DFT results

PBEsol run on InAs (space group P3m1) finished: unit-cell parameter a = 4.298 angstrom, length of lattice vector c = 7.063 angstrom
r2SCAN run on rock-salt HfN (space group Fm-3m, No. 225), F_N, 1/16 substitution finished: unit-cell parameter a = 4.532 angstrom, ⟨d_NN⟩ (dopant site, 6-fold coordination) = 2.458 angstrom, volumetric strain based on volume per atom = 1.343 %
PBE run on PtSeTe (space group P-3m1) finished: unit-cell parameter a = 3.955 angstrom, length of lattice vector c = 10.37 angstrom, crystal density = 9.496 g/cm³, mean nearest-neighbor separation = 2.643 angstrom, minimum distance between any two atoms = 2.585 angstrom
PBE run on ordered Ga0.5Al0.5 (space group R-3m, No. 166), Sn_Ga, Sn doping level: 12.5% finished: unit-cell parameter a = 2.965 angstrom, length of lattice vector c = 14.42 angstrom, ⟨d_NN⟩ (dopant site, 12-fold coordination) = 2.997 angstrom, volumetric strain based on volume per atom = 3.723 %
PBEsol run on In2GaPAs2 (space group Imm2) finished: unit-cell parameter a = 4.138 angstrom, cell length b = 4.157 angstrom, length of lattice vector c = 17.68 angstrom
PBE run on VMgAs2 (space group P63/mmc, No. 194) finished: unit-cell parameter a = 3.531 angstrom, length of lattice vector c = 13.51 angstrom
PBEsol run on zinc-blende ZnTe finished: unit-cell parameter a = 6.054 angstrom [expt.: a = 6.089 Å]
PBE run on chalcopyrite CuInS2 (space group I-42d), Zn substituting for Cu, 1 in 8 finished: unit-cell parameter a = 5.608 angstrom, length of lattice vector c = 11.31 angstrom, ⟨d_NN⟩ (dopant site, 4-fold coordination) = 2.386 angstrom, volumetric strain based on volume per atom = 1.609 %
PBEsol run on Sr2NCl (space group R-3m), under +1% of biaxial strain in the (0001) plane finished: unit-cell parameter a = 3.892 angstrom, length of lattice vector c = 20.82 angstrom [expt.: unstrained Sr2NCl (R-3m): a = 3.889, c = 20.898 Å (powder diffraction)]
PBEsol run on ordered Ge0.2Si0.8 (space group R-3m, No. 166), Ga_Si (site 1 of 4), Ga doping level: 12.5% finished: unit-cell parameter a = 3.875 angstrom, length of lattice vector c = 48.42 angstrom, ⟨d_NN⟩ (dopant site, 4-fold coordination) = 2.451 angstrom, volumetric strain based on volume per atom = 1.742 %
PBEsol run on hcp Ni (space group P63/mmc, No. 194) finished: unit-cell parameter a = 2.445 angstrom, length of lattice vector c = 4.021 angstrom, crystal density = 9.365 g/cm³, mean nearest-neighbor separation = 2.445 angstrom, minimum distance between any two atoms = 2.445 angstrom [expt.: a = 2.5, c = 4.09 Å (hexagonal, condensed from nickel vapour); Ni (Fm-3m): density 8.9 g/cm³ (fibre)]
PBE run on Al2Ga3InN6 (space group Cm, No. 8) finished: unit-cell parameter a = 11.97 angstrom, cell length b = 3.240 angstrom, length of lattice vector c = 7.713 angstrom
PBEsol run on GaVGe2 (space group P3m1) finished: unit-cell parameter a = 4.108 angstrom, length of lattice vector c = 10.41 angstrom, crystal density = 5.806 g/cm³, mean nearest-neighbor separation = 2.508 angstrom, minimum distance between any two atoms = 2.449 angstrom
PBE run on GeS, 2D slab finished: unit-cell parameter a = 3.658 angstrom, cell length b = 4.465 angstrom, thickness d from the bottommost to the topmost atom = 2.558 angstrom
PBEsol run on ScLa3O6 (space group R3, No. 146), Zr_La (site 3 of 3), 1/9 substitution finished: unit-cell parameter a = 5.887 angstrom, length of lattice vector c = 16.89 angstrom, ⟨d_NN⟩ (dopant site, 6-fold coordination) = 2.189 angstrom, volumetric strain based on volume per atom = -1.550 %
PBEsol run on ordered Sn0.875Si0.125 (space group P-43m, No. 215) finished: unit-cell parameter a = 6.390 angstrom
r2SCAN run on ordered Zr0.25Ti0.75O2 (space group Pm, No. 6) finished: unit-cell parameter a = 6.040 angstrom, cell length b = 3.799 angstrom, length of lattice vector c = 9.194 angstrom
r2SCAN run on Al2Zn3S6 (space group R3, No. 146), As_S (site 3 of 4), 1/18 substitution finished: unit-cell parameter a = 6.625 angstrom, length of lattice vector c = 18.26 angstrom, ⟨d_NN⟩ (dopant site, 3-fold coordination) = 2.342 angstrom, volumetric strain based on volume per atom = 1.657 %
r2SCAN run on simple cubic Ge (space group Pm-3m, No. 221), Sn_Ge, 1/32 substitution finished: unit-cell parameter a = 2.692 angstrom, ⟨d_NN⟩ (dopant site, 6-fold coordination) = 2.803 angstrom, volumetric strain based on volume per atom = 1.520 %
PBE run on RuSeTe (space group Pmn21, No. 31) finished: unit-cell parameter a = 3.939 angstrom, cell length b = 5.128 angstrom, length of lattice vector c = 6.249 angstrom
PBEsol run on rhombohedral AlBiO3 (space group R3c, No. 161) finished: unit-cell parameter a = 5.362 angstrom, length of lattice vector c = 13.25 angstrom, crystal density = 8.575 g/cm³, mean nearest-neighbor separation = 1.974 angstrom, average distance between Bi and its 6 nearest neighbours = 2.407 angstrom [expt.: a = 5.375, c = 13.393 Å (trigonal), density 8.201 g/cm³ (perovskite, from unit-cell volume)]
r2SCAN run on In3AlGa2P6 (space group P31m), Si substituting for In, 1 in 9 finished: unit-cell parameter a = 6.904 angstrom, length of lattice vector c = 6.571 angstrom, ⟨d_NN⟩ (dopant site, 4-fold coordination) = 2.284 angstrom, volumetric strain based on volume per atom = -1.686 %
r2SCAN run on Sc4Y3N7 (space group R3m, No. 160), Sr_Y (site 3 of 3), 1/9 substitution finished: unit-cell parameter a = 3.314 angstrom, length of lattice vector c = 56.94 angstrom, ⟨d_NN⟩ (dopant site, 6-fold coordination) = 2.527 angstrom, volumetric strain based on volume per atom = 1.022 %
PBE run on In3As2Sb (space group Cm, No. 8) finished: unit-cell parameter a = 23.27 angstrom, cell length b = 4.488 angstrom, length of lattice vector c = 7.767 angstrom, β (conventional cell) = 109.4 deg
r2SCAN run on perovskite-type Rh3LaB, N_B, 1/8 substitution finished: unit-cell parameter a = 4.255 angstrom, ⟨d_NN⟩ (dopant site, 6-fold coordination) = 2.098 angstrom, volumetric strain based on volume per atom = -0.171 %
r2SCAN run on fluorite-type Ga2Pt (space group Fm-3m, No. 225), Au_Pt, 1/8 substitution finished: unit-cell parameter a = 5.953 angstrom, ⟨d_NN⟩ (dopant site, 8-fold coordination) = 2.639 angstrom, volumetric strain based on volume per atom = 0.978 %
PBE run on NbHf2N3 (space group P-3m1, No. 164), W_Nb, 1/4 substitution finished: unit-cell parameter a = 3.179 angstrom, length of lattice vector c = 7.757 angstrom, ⟨d_NN⟩ (dopant site, 6-fold coordination) = 2.236 angstrom, volumetric strain based on volume per atom = -0.521 %
PBE run on GaMnGe (space group P4/nmm, No. 129) finished: unit-cell parameter a = 3.944 angstrom, length of lattice vector c = 5.875 angstrom [expt.: a = 3.963, c = 5.895 Å (Cu2Sb type)]
PBE+D3(BJ) run on NbW2MoSe8 (space group P-6m2), P substituting for Se (site 3 of 4), 1 in 24 finished: unit-cell parameter a = 3.314 angstrom, length of lattice vector c = 25.20 angstrom, ⟨d_NN⟩ (dopant site, 3-fold coordination) = 2.421 angstrom, volumetric strain based on volume per atom = -0.706 %
r2SCAN+D3(BJ) run on ordered InTe0.5Se0.5 (space group P63mc, No. 186), Sn_In (next to 1 In and 3 Se), 1/16 substitution finished: unit-cell parameter a = 4.193 angstrom, length of lattice vector c = 17.45 angstrom, ⟨d_NN⟩ (dopant site, 4-fold coordination) = 2.784 angstrom, volumetric strain based on volume per atom = 0.481 %
PBE+D3(BJ) run on ordered GaSe0.75S0.25 (space group P3m1, No. 156), I_Se (site 1 of 3), 1/12 substitution finished: unit-cell parameter a = 3.757 angstrom, length of lattice vector c = 15.87 angstrom, ⟨d_NN⟩ (dopant site, 3-fold coordination) = 2.828 angstrom, volumetric strain based on volume per atom = 1.443 %
r2SCAN run on CdSiCTe (space group R3m, No. 160), Al_Cd, 1/7 substitution finished: unit-cell parameter a = 3.885 angstrom, length of lattice vector c = 20.17 angstrom, ⟨d_NN⟩ (dopant site, 3-fold coordination) = 1.995 angstrom, volumetric strain based on volume per atom = -2.386 %